In experiments on BaMoO4 (I41/a), the linear thermal expansion coefficient is 8.53 10⁻⁶/K (powder, 298 to 1273 K, high-temperature X-ray diffraction). Within PBEsol, quasi-harmonic to first order, scheelite-type barium molybdate is found to have a mean linear thermal expansivity at 300 K calculated with the PBEsol functional of 12.4 ppm/K, an average αL (PBEsol, 300–1000 K) of 13.2 ppm/K, an average Grüneisen parameter at 300 K (PBEsol) of 1.17 and a PBEsol thermal pressure coefficient at 300 K of 2.29 MPa/K.